Q: What does DFT (PBEsol) give for cubic InLa3C (space group Pm-3m, #221)?
A: The ħω_p (directional average) is 2.885 eV, the direction-averaged resistivity scaling figure of merit (ρ0λ) is 22.58 10⁻¹⁶ Ω m², the Poisson's ratio (Hill) is 0.248, the vL (polycrystal) is 4.080 km s⁻¹, the polycrystalline shear wave velocity is 2.361 km s⁻¹ and the Debye temperature from elastic constants is 258.3 K.

Task: estimate the MACE-MPA-0+D3(BJ) (machine-learned potential) result for tetragonal InBa2SbO6 (space group P4/mmm, #123).
Answer: modulus of rigidity (Hill average) 76.68 GPa, VRH Young's modulus 189.3 GPa, elastic stiffness constant C11 246.7 GPa, elastic stiffness constant C12 73.23 GPa, elastic stiffness constant C13 60.94 GPa and elastic stiffness constant C33 194.2 GPa

Q: What does DFT (PBEsol) give for orthorhombic W2O3S3 (space group Cmmm, #65) (remark: doubtful: the average over energy may be far from the value at the Fermi level itself, and can even change the other way)?
A: The N(E) within ~0.2 eV of EF is 0.290 states/eV per atom.

Task: estimate the SCAN result for a two-dimensional (2D) nanosheet of BiSbTe3.
Answer: electron affinity (EA) 4.36 eV

Task: estimate the GLLB-SC result for orthorhombic Si2GeO6 (space group C222, #21) (+1% biaxial strain parallel to (001)).
Answer: electron effective mass 0.60 m_e

Task: estimate the DFT-LDA result for monoclinic SnCdO2 (space group P21/m, #11).
Answer: ΔEf -1.30 eV/atom

Q: What does rev-vdW-DF2 give for WPF (space group P-6m2)?
A: The volume is 15.0 Å³/atom.

Q: What does DFT (PBEsol) give for trigonal SnLi2N2 (space group P-3m1, #164) (+1.5% strain applied along the [0001] axis) (remark: without LO-TO splitting)?
A: The ω_max(Γ) is 572 cm^-1.

Task: estimate the DFT (PBE) result for tetragonal Co4Mg17Ba2 (space group I-42m, #121).
Answer: maximum local spin moment 0.000 Bohr magnetons

Task: estimate the PBE+D3(BJ) result for WMoS2Se2 (space group P3m1) (+1% biaxial strain in the (0001) plane).
Answer: strain perpendicular to the (0001) plane -0.356 %

Q: What does PW91 give for trigonal YLaO3 (space group P3m1, #156) (+2.4% biaxial strain parallel to (0001))?
A: The electron effective mass is 1.04 m_e.

Task: estimate the PET-MAD-S 1.6+D3(BJ) (machine-learned potential) result for tetragonal CdTeMoO6 (space group P-421m, #113) (+2% biaxial strain parallel to (001)).
Answer: volume 14.2 Å³/atom
Experimentally, unstrained CdTeMoO6 (P-421m) has a volume of 14.05 Å³/atom (diffraction).

Task: estimate the WC result for MnTiO3 (space group R3c).
Answer: calculated Eg (direct) 0.820 eV

Task: estimate the r2SCAN meta-GGA result for TaNbRu2 (space group P4/mmm).
Answer: volume 16.0 Å³/atom

Task: estimate the vdW-DF-C09 result for Ba2RuPbO6 (space group P4/mmm).
Answer: ΔEf -1.99 eV/atom

Q: What does PBE+D3 give for rhombohedral LiSbSe2 (space group R-3m, #166)?
A: The calculated band gap Eg is 0.58 eV.

Q: What does DFT (PBE) give for zinc-blende GaN (pressurized to 4.5 GPa)?
A: The mean clamped-ion dielectric constant is 5.949.
Experimentally, GaN (zinc blende, F-43m) at ambient pressure has an electronic permittivity of 5.35 (single crystal, 300 K).

Task: estimate the DFT (PBEsol) result for SnSi5C6 (space group P3m1) (-1.6% biaxial strain in the (0001) plane).
Answer: volume 10.9 Å³/atom

Q: What does r2SCAN+D3(BJ)-ATM give for Cd3MgZn2O6 (space group P31m)?
A: The volume is 13.8 Å³/atom.

Task: estimate the DFT (PBEsol) result for tetragonal NbTiO4 (space group I-4m2, #119) (+0.8% biaxial strain parallel to (001)).
Answer: N(E) within ~0.2 eV of EF 0.603 states/eV per atom, spin polarisation of the electronic states near the Fermi level 63.73 % and maximum local spin moment 0.336 Bohr magnetons

Task: estimate the DFT (PBE) result for orthorhombic Al7Ni (space group Cmmm, #65) (-2% strain applied along the [100] axis).
Answer: lattice parameter a 7.517 angstrom, b lattice parameter 11.81 angstrom, c 2.779 angstrom, ρ 3.332 g/cm3, average nearest-neighbor distance ⟨dNN⟩ 2.617 angstrom and shortest Al nearest-neighbour distance 2.556 angstrom

Q: What does PBE+D3(BJ) give for trigonal WNbS2Se2 (space group P3m1, #156) (-1.6% biaxial strain parallel to (0001))?
A: The volume is 18.7 Å³/atom.

Q: What does SevenNet-0 (machine-learned potential) give for orthorhombic PdTh (space group Pnma, #62) (+1% biaxial strain parallel to (001))?
A: The volume is 24.7 Å³/atom.
In experiments on unstrained PdTh (Pnma), the volume is 24.25 Å³/atom (diffraction).

Q: What does DFT (PBEsol) give for monoclinic AlNb4SiC2 (space group Pm, #6) (pressurized to 20 GPa)?
A: The lattice parameter a is 4.641 angstrom, the b lattice parameter is 2.997 angstrom, the c is 7.380 angstrom, the ρ is 7.364 g/cm3 and the average nearest-neighbor distance ⟨dNN⟩ is 2.171 angstrom.

Q: What does DFT (PBEsol) give for Co7Ta6 μ phase?
A: The volume is 13.2 Å³/atom.

Q: What does PET-MAD-S 1.6 (machine-learned potential) give for calcite-type InBO3 (-0.5% biaxial strain parallel to (0001))?
A: The elastic strain energy is 0.520 meV/atom and the direction-averaged in-plane stress σip (positive for tension) is -1.589 GPa.

Task: estimate the DFT (PBEsol) result for monoclinic Bi2Sn6AuNi (space group C2, #5) (-0.75% biaxial strain parallel to (010)).
Answer: lattice parameter a 6.436 angstrom, b lattice parameter 11.83 angstrom, c 6.417 angstrom, ρ 9.419 g/cm3, average nearest-neighbor distance ⟨dNN⟩ 2.731 angstrom and shortest Ni nearest-neighbour distance 2.658 angstrom

Task: estimate the DFT (PBEsol) result for trigonal ZnHgS2 (space group P3m1, #156) (+1.5% strain applied along the [11-20] axis).
Answer: volume 22.3 Å³/atom

Task: estimate the DFT-LDA result for cubic W3Ni (space group Fm-3m, #225).
Answer: lowest optical phonon frequency at Γ (imaginary shown as negative) 103.7 cm^-1

Q: What does r2SCAN meta-GGA give for rhombohedral Zr3Ge3N8 (space group R3, #146) (+2% equibiaxial strain in (0001), other strain components zero)?
A: The average nearest-neighbor distance ⟨dNN⟩ is 1.900 angstrom, the shortest Zr nearest-neighbour distance is 2.012 angstrom and the longest Zr bond length in the first coordination shell is 2.201 angstrom.

Q: What does TASK give for monoclinic MnPS3 (space group C2/m, #12) (+2.4% biaxial strain parallel to (001))?
A: The maximum local spin moment is 4.448 Bohr magnetons.
Experiment gives unstrained MnPS3 (monoclinic layered, antiferromagnetic, C2/m) an ordered moment of 4.43 μB (for Mn, neutron powder diffraction).

Task: estimate the MACE-MPA-0 (machine-learned potential) result for Si2N2O (space group Cmc21) (+1% biaxial strain in the (001) plane).
Answer: elastic strain energy 2.597 meV/atom and direction-averaged in-plane stress σip (positive for tension) 3.438 GPa